TaAsO$_{5}$ in Ama2 by DFT (r2SCAN) → formation enthalpy -2.2 eV/atom
BaFeSb2 in I4/mmm by DFT (r2SCAN) → volume 30 Å³/atom
delta-SrSiO$_{3}$ by DFT (r2SCAN) → volume 15 Å³/atom; vs expt.: SrSiO3 (C2/c): volume = 14.92 Å³/atom (293 K, diffraction)
MoTe$_{15}$O$_{48}$ in R$\bar{3}$ by r²SCANh → volume 11 Å³/atom